DFT results

According to GGA-PBEsol, tetragonal Sr2IrPtSi2 (space group P-4m2) has an E_form of -0.76 eV/atom. According to r²SCAN, orthorhombic AlPb2NbO6 (space group Amm2) has an E_form of -2.40 eV/atom. According to DFT-LDA, tetragonal ordered CuGa0.2Al0.8 (space group P4/mmm) (remark: doubtful: it includes the strain energy of another functional's geometry) has an E_form of -0.13 eV/atom. According to r²SCAN, trigonal sodium fluorotitanate (space group P-31m) has an E_form of -3.47 eV/atom. At the DFT-LDA level, orthorhombic BaIrGa2 (space group Cmcm) (remark: doubtful: it includes the strain energy of another functional's geometry) shows an E_form of -0.52 eV/atom. According to vdW-DF2, trigonal CaYLi2Pb2 (space group P-3m1) (remark: doubtful: it includes the strain energy of another functional's geometry) has an E_form of -0.48 eV/atom. According to SevenNet-l3i5 (machine-learned potential), monoclinic AuSn (space group P2_1/m) (remark: doubtful: it relaxed to a cell whose proportions differ from the given one's by over 8%) has an E_form of -0.16 eV/atom. In experiments on AuSn (hexagonal, P63/mmc), the formation enthalpy is -30.5 kJ/mol (298 K). At the r2SCAN+rVV10 level, tetragonal MnRh2In4 (space group P4/mmm) shows an E_form of -0.38 eV/atom. At the HSE level, tetragonal La3Mn2N3P2 (space group I4/mmm) shows an E_form of -1.06 eV/atom. At the MACE-MPA-0 (machine-learned potential) level, trigonal BeCdHgTe3 (space group P3m1) shows an E_form of -0.25 eV/atom. According to GGA-PBEsol, orthorhombic Nb3Ga4 (space group Immm) has an E_form of -0.23 eV/atom. At the GGA-PBEsol level, K2AlGaSe4 (space group C2) (C2 order with 33% unlike pairs) shows an E_form of -1.00 eV/atom. At the GGA-PBEsol level, tetragonal Nb2MnAu9 (space group P4/mmm) shows an E_form of 0.13 eV/atom. According to SevenNet-0 (machine-learned potential), DyGaH4F2 (space group I4/mmm) has an E_form of -1.10 eV/atom. According to GGA-PBEsol, HgSe (space group I4/mmm) has an E_form of -0.04 eV/atom. Experimentally, HgSe (F-43m) has a formation enthalpy of -46 kJ/mol (298 K, thermochemical tables). At the PET-OMAD-S (machine-learned potential) level, orthorhombic BAl4AsSb4 (space group Imm2) shows an E_form of 0.04 eV/atom. At the DFT-LDA level, hexagonal TlBr2I (space group P6_3/mmc) (remark: doubtful: it includes the strain energy of another functional's geometry) shows an E_form of -0.64 eV/atom. At the r²SCAN level, trigonal ordered YPt2In0.5Ga0.5 (space group P-3m1) shows an E_form of -1.10 eV/atom. At the PET-OMat-S (machine-learned potential) level, tetragonal CdGe4Se5 (space group I4/mmm) shows an E_form of -0.26 eV/atom. At the HSE level, monoclinic Ca2N2I (space group C2/c) (remark: doubtful: it includes the strain energy of another functional's geometry) shows an E_form of -0.95 eV/atom. According to GGA-PBEsol, trigonal NbMo2Si3C6 (space group P3m1) has an E_form of 0.10 eV/atom. At the AM05 level, tetragonal Ca3Sc2O7 (space group I4/mmm) (remark: doubtful: it includes the strain energy of another functional's geometry) shows an E_form of -2.67 eV/atom. According to rVV10, orthorhombic C2H6Cl5TaSe (space group Cmc2_1) has an E_form of -0.74 eV/atom. At the DFT-LDA level, rhombohedral NiNbO3 (space group R-3c) (remark: doubtful: it includes the strain energy of another functional's geometry) shows an E_form of -2.10 eV/atom.